Calculated properties

Within HSE06@PBE, defect stannite zinc indium selenide (space group I4̄2m, tetragonal) is found to have a computed band-gap energy of 1.6 eV. Measurements on ZnIn2Se4 (I-42m) find a band gap of 1.82 eV (film, 293 K, optical absorption). Within r2SCAN0, Ga₄P₂AsSb (space group R3m, rhombohedral) is found to have a computed band-gap energy of 1.0 eV. PbGeBr₄ (space group C2/m, monoclinic) (with the lattice vectors of PbGeCl₄) was studied in GLLB-SC, where its computed band-gap energy equals 3.7 eV. Within DFT-PBE, ordered Cd₀.₅Zn₀.₅O (space group P3m1, trigonal) (uniaxial strain ∥ [0001]: +1%) (remark: doubtful: so small a gap may close between the k-points) is found to have a computed band-gap energy of 0.0 eV. An isolated sheet of As₂Sb₂S₃Te₂Se was studied in AM05, where its computed band-gap energy equals 0.7 eV. Within DFT-PBEsol, α-cadmium indium selenide (uniaxial strain ∥ [100]: -3.6%) is found to have a computed band-gap energy of 0.9 eV. As measured, unstrained CdIn2Se4 (α, P-42m) has a band gap of 1.51 eV (300 K, indirect, absorption). Co₃PtSi₄ (space group R3, rhombohedral) ([0001]–[11̄00] shear strain: +2.4%) was studied in RPBE, where its computed band-gap energy equals 0.0 eV. α-silicon nitride ((0001) biaxial strain, ε∥ = +1.5%, ε⊥ = 0) was studied in HSE06@PBE, where its computed band-gap energy equals 5.9 eV. Experiment gives unstrained Si3N4 (P31c) an optical gap of 5.6 eV (powder, diffuse reflectance edge). Within DFT-PBEsol, LiAg₂O₆ (space group P321, trigonal) is found to have a computed band-gap energy of 0.0 eV. Within DFT-r2SCAN, In2GaAs2Sb (space group Imm2) is found to have a computed band-gap energy of 0.2 eV. beta-germanium(IV) nitride (-0.5% biaxial strain parallel to (0001)) was studied in HSE06@PBE, where its computed band-gap energy equals 3.2 eV. ordered TiSi₀.₅Ge₀.₅ (space group C2/m, monoclinic) ((001) biaxial strain, ε∥ = +2.4%, ε⊥ = 0) was studied in PBE+SOC, where its computed band-gap energy equals 0.0 eV. An isolated sheet of PbTiCl₃I₃ (-0.8% equibiaxial in-plane strain) was studied in HSEsol, where its computed band-gap energy equals 2.2 eV. Within GW (G0W0 from PBE), Y₂HfTiO₇ (space group Cm, monoclinic) (-1% biaxial strain parallel to (010)) is found to have a computed band-gap energy of 6.0 eV. Within PBE0@PBE, BaPbSr₂Hf₄O₁₂ (space group I4/mmm, tetragonal) ((001) biaxial strain, ε∥ = +1%, ε⊥ = 0) is found to have a computed band-gap energy of 5.7 eV. Within HSE03, PZT 50/50 (space group Pmm2, orthorhombic) is found to have a computed band-gap energy of 3.4 eV. W₃N₈ (space group Cmmm, orthorhombic) (with the lattice vectors of W₃O₈) was studied in DFT-PBE, where its computed band-gap energy equals 0.0 eV. HfZrS₂Se₂ (space group P3̄m1, trigonal) (-1% biaxial strain parallel to (0001)) was studied in HSEsol (remark: doubtful: the step to a band edge, which was taken from another method's bands, may not hold here), where its computed band-gap energy equals 0.4 eV. LaCrGe₂ (space group Cmcm, orthorhombic) ([100]–[001] shear strain: +3.38%) was studied in DFT-PBEsol, where its computed band-gap energy equals 0.0 eV. BaPbSn2O6 (space group Amm2) (on the lattice of SrPbSn2O6) was studied in WC, where its computed band-gap energy equals 0.9 eV. Cs3BrI2 (space group P4/mmm) (+1% biaxial strain in the (001) plane) was studied in DFT (LDA), where its computed band-gap energy equals 3.6 eV. Within DFT (LDA), Cd₄S₂SeTe (space group Cm, monoclinic) (-3% biaxial strain parallel to (001)) (remark: doubtful: the gap is so narrow that the bands may be crossed or inverted) is found to have a computed band-gap energy of 0.1 eV. Within GW (G0W0 from PBE), Mo₂SSe₂Te (space group P3m1, trigonal) (+1.6% biaxial strain parallel to (0001)) is found to have a computed band-gap energy of 0.6 eV. RbAgO (space group P4/nmm, tetragonal) (with the lattice vectors of RbKO) was studied in DFT-r2SCAN, where its computed band-gap energy equals 0.7 eV.